Calculated properties

1. trigonal copper indium scandium oxide (Cu2InScO4) (#164): GW (G₀W₀@PBEsol) calculated direct gap Eg,dir 2.289 eV
2. monoclinic SiGe2N4 (#11), +2.25% [001]/[010] shear strain: HSE06@PBE calculated direct gap Eg,dir 4.305 eV
3. tetragonal ordered In0.5Al0.5Sb (#115), -1.5% equibiaxial strain in (001): GW (G₀W₀@PBE) calculated direct gap Eg,dir 0.847 eV
4. orthorhombic TiZrPbSrO6 (#25), uniaxially strained by -3% along [001]: HSE06 calculated direct gap Eg,dir 4.250 eV
5. monoclinic ordered Ga0.25Al0.75N (#8), +1% (001) biaxial strain, out-of-plane dimension fixed: HSE06@PBE calculated direct gap Eg,dir 4.662 eV [expt.: Ga0.25Al0.75N (alloy, wurtzite, P63mc): band gap = 5.25 eV (film, 300 K, deep-UV photoluminescence)]
6. tetragonal ordered Hf0.5Ti0.5O2 (#115), in the HfSnO4 lattice: B3LYP calculated direct gap Eg,dir 3.959 eV
7. rhombohedral ordered Mg0.5Cd0.5Sn0.5Ge0.5O3 (#146), uniaxially strained by +1% along [1-100]: HSE06@PBE calculated direct gap Eg,dir 3.192 eV
8. tetragonal strontium lead oxide (Sr2PbO4) (#139), under 4 GPa pressure: HSE06@PBE calculated direct gap Eg,dir 3.136 eV [expt.: Sr2PbO4 (Pbam): optical gap = 1.75 eV (roughly, at room temperature, by diffuse reflectance, on a powder)]
9. monoclinic yttrium scandium nitride (YSc4N5) (#12), +1% equibiaxial strain in (001): mBJ calculated direct gap Eg,dir 1.718 eV
10. cubic ordered PbHf0.5Ti0.5O3 (#225): HSE03 calculated direct gap Eg,dir 3.415 eV
11. trigonal ordered In0.25Ga0.75S (#156): HSE06@PBE calculated direct gap Eg,dir 2.074 eV
12. rhombohedral ordered Mg0.2Zn0.8S0.8Se0.2 (#160), uniaxially strained by +3% along [0001]: PBE calculated direct gap Eg,dir 1.465 eV